DFT results

We ran r²SCAN+rVV10 on ZrBr (R-3m, rhombohedral) and found that its volume is 25.1 Å3/atom. Measurements on it find a volume of 24.86 Å³/atom (diffraction).

We ran r2SCAN on BaCu₂SiS₄ (I222, orthorhombic) and found that its volume is 22.4 Å3/atom.

When Co2(SeO3)F2 (Pnma) is calculated with r²SCAN+U, the volume is 12.2 Å3/atom. Measurements on it find a volume of 12.16 Å³/atom (293 K, diffraction).

When AgRhS2 (R-3m) is calculated with r2SCAN, the volume is 19.3 Å3/atom.

We ran r2SCAN on BaSrPtO₃ (C2/m, monoclinic) and found that its volume is 16.4 Å3/atom.

We ran r2SCAN on gasparite-(La) (LaAsO₄) and found that its volume is 13.9 Å3/atom.

When AgMnAs₂O₇ (C2, monoclinic) is calculated with r²SCAN+U, the volume is 12.6 Å3/atom.

We ran r²SCAN+U on MnAl₂TeO₈ (Cmmm, orthorhombic) and found that its volume is 9.6 Å3/atom.

We ran r²SCAN+rVV10 on Sr₃As₂ (Pnma, orthorhombic) and found that its volume is 31.7 Å3/atom.

We ran r²SCAN+rVV10 on Sb₂Te₂Se (R3m, rhombohedral) and found that its volume is 30.8 Å3/atom. In experiments on Sb2Te2Se (R-3m), the volume is 30.32 Å³/atom (302 K, diffraction).

We ran r2SCAN on Ag₂MgInF₇ weberite and found that its volume is 14.0 Å3/atom.

We ran r2SCAN on MnFe₄SiB₂ (I4/mcm, tetragonal) and found that its volume is 9.9 Å3/atom.